Computed values

According to PET-OMAD-S (machine-learned potential), Ti2Cr (space group Cmcm) (pressure: 4 GPa) (remark: without LO-TO splitting) has a highest-frequency Γ mode without LO–TO splitting of 274 1/cm.

At the DFT (PBEsol) level, L12 ZrAl3 (space group Pm-3m) shows a lowest ω_opt(Γ) (< 0 if imaginary) of 214.5 1/cm.

According to hybrid DFT (HSE06), Ta2Nb5 (space group R-3m) has a cell volume per atom of 17.9 Å^3/atom.

Measurements on unstrained W2B (I4/mcm) find a = 5.564, c = 4.74 Å (tabulated value quoted from Samsonov et al.) and a density of 17.09 g/cm³. At the DFT (r2SCAN) level, W2B (space group I4/mcm) (uniaxially strained by +1.5% along [100]) shows a unit-cell edge length c of 4.731 angstrom, a mass density of 16.97 g/cm³, a mean distance to the closest neighbouring atom of 2.378 angstrom, a minimum distance from W to its nearest neighbors of 2.384 angstrom, a d_max from W to its first coordination shell of 3.048 angstrom and an average transverse strain of -0.415 %.

According to DFT (r2SCAN), kesterite-type Cu2ZnGeS4 ((100) plane strained biaxially by +3%, remaining dimensions unchanged) has a lowest ω_opt(Γ) (< 0 if imaginary) of 79.58 1/cm.

At the hybrid DFT (HSE06) level, Mg2Cu3S4Te (space group R3m) shows a density of states within about 0.2 eV of the Fermi energy of 0.503 states/eV per atom.

As measured, GeO2 (phase not stated) has a formation enthalpy of -580 kJ/mol, or -2.004 eV/atom (298 K). At the DFT (PBEsol) level, GeO2 (space group C2/m) shows an E_f of -1.71 eV/atom.

According to DFT (PBEsol), Na2PbGeTe2Se2 (space group Fmm2) has an E_f of -0.56 eV/atom.

According to SevenNet-l3i5+D3(BJ) (machine-learned potential), CdZn2Te3 (space group Cc) has a lowest ω_opt(Γ) (< 0 if imaginary) of 27.79 1/cm.

According to GW (G0W0 from r²SCAN), InAl3N4 (space group P3m1) (at 4 GPa) has a calculated energy band gap of 2.92 eV.

At the DFT (r2SCAN) level, ordered Mg0.25Hg0.75Te (space group P-43m) shows a calculated energy band gap of 0.35 eV.

According to PET-OMat-S+D3(BJ) (machine-learned potential), YVS4 (space group P-1) has a lowest ω_opt(Γ) (< 0 if imaginary) of 78.25 1/cm.